1. Cd₂HgZn₂Te₅ in Cm: PW91 (remark: doubtful: it includes the strain energy of another functional's geometry) mixing enthalpy with respect to Imm2 Cd₃Zn₂Te₅ and Imm2 Hg₃Zn₂Te₅ 0.698 meV/atom
2. Mn₂CoAu in P4/mmm: SevenNet-0 (machine-learned potential) (remark: not the ground state; doubtful: it relaxed to a cell whose proportions differ from the given one's by over 8%) C44 59.80 GPa, Poisson's ratio (Hill) 0.382, longitudinal wave velocity of the polycrystalline aggregate 4.677 km/s, transverse sound velocity v_t of the polycrystalline aggregate 2.047 km/s, Debye temperature from elastic constants 283.1 K
3. Ga₃PSb₂ in Imm2: GGA-PBE a-axis length 4.229 Å, lattice parameter b 12.67 Å, lattice parameter c 5.964 Å, mass per unit volume 5.026 g/cm3, mean nearest-neighbor separation 2.493 Å, shortest interatomic distance d_min 2.391 Å
4. CrB-type YGe (110) surface, 12.0 Å slab: GGA-PBEsol theoretical electronic band gap 0.0 eV; vs measured: bulk YGe (Cmcm): band gap 0 eV (metallic, no gap)
5. HgZnSe2 in P3m1, (11-20) surface, 6.2 Å film: r²SCAN surface energy γ 0.2 J/m²
6. hcp Mg in P6₃/mmc: MACE-MPA-0 (machine-learned potential) volume per atom 23 Å³ per atom; vs measured: volume 23.79 Å³/atom (diffraction)
7. WZ AlAs (101̄0) surface, 10.4 Å slab: GGA-PBEsol mean nearest-neighbor separation 2.423 Å, slab thickness d between the centres of the outermost atoms 8.620 Å, shortest interatomic distance d_min 2.361 Å
8. Hf₅TiC₆ in C2/m: GGA-PBE N(E) within ~0.4 eV of E_F 0.149 states/eV per atom